When La2RuAlO6 (I4/m) (-1.2% uniaxial strain along [001]) is calculated with MACE-MPA-0 (machine-learned potential), the E_strained − E_unstrained is 1.194 meV/atom and the uniaxial stress (+ tensile, − compressive) is -2.721 GPa.
We ran TPSS on hexagonal SnZnSSe (P6̄m2) and found that its computed E_gap is 0.94 eV.
When tetragonal TiNiAl₂ (I4/mmm) (uniaxial [001] strain of +4.5%, laterally clamped) is calculated with PBE, the magnetization M is 0.31 Bohr magnetons per atom.
We ran MACE-MPA-0+D3(BJ) (machine-learned potential) on rhombohedral Y₂SrTiO₆ (R32) and found that its lowest ω_opt(Γ) (< 0 if imaginary) is -307.3 cm^-1.
When tetragonal AgTe₂Se (I4/mmm) (-3% uniaxial deformation along [001]) is calculated with WC, the cell volume per atom is 25.2 Å3/atom.
When trigonal AgAuO₂ (P3̄m1) is calculated with PBEsol, the length of lattice vector a is 3.312 Å, the c is 5.633 Å, the density ρ is 10.46 g cm⁻³ and the average distance from each atom to its closest neighbor is 2.291 Å.
When Na4SiO4 (P-1) (-1% uniaxial strain along [010]) is calculated with PET-OMat-S (machine-learned potential), the E_strained − E_unstrained is 0.381 meV/atom and the uniaxial stress (+ tensile, − compressive) is -0.882 GPa.
When cubic HfO₂ (Fm3̄m) is calculated with BLYP, the harmonic average of the effective mass of holes over crystal directions is 0.727 m_e.
When rhombohedral Si₂C₃ (R3m) (under an applied pressure of 6 GPa) is calculated with rev-vdW-DF2, the cell volume per atom is 9.4 Å3/atom.
We ran HSE06@PBE on matlockite (PbFCl) and found that its computed E_gap is 4.51 eV. Experimentally, it has a band gap of 5.2 eV (single crystal, reflection spectroscopy).
When rhombohedral InSb₃Se₂Te₄ (R3m) is calculated with SevenNet-0+D3(BJ) (machine-learned potential) (remark: without LO-TO splitting), the highest phonon wavenumber at q = 0 (without LO–TO splitting) is 174 cm^-1.
When tetragonal PtAgCu₂ (P4/mmm) is calculated with revPBE, the D(E) averaged from about 0.2 eV below to about 0.2 eV above EF is 0.282 states/eV per atom.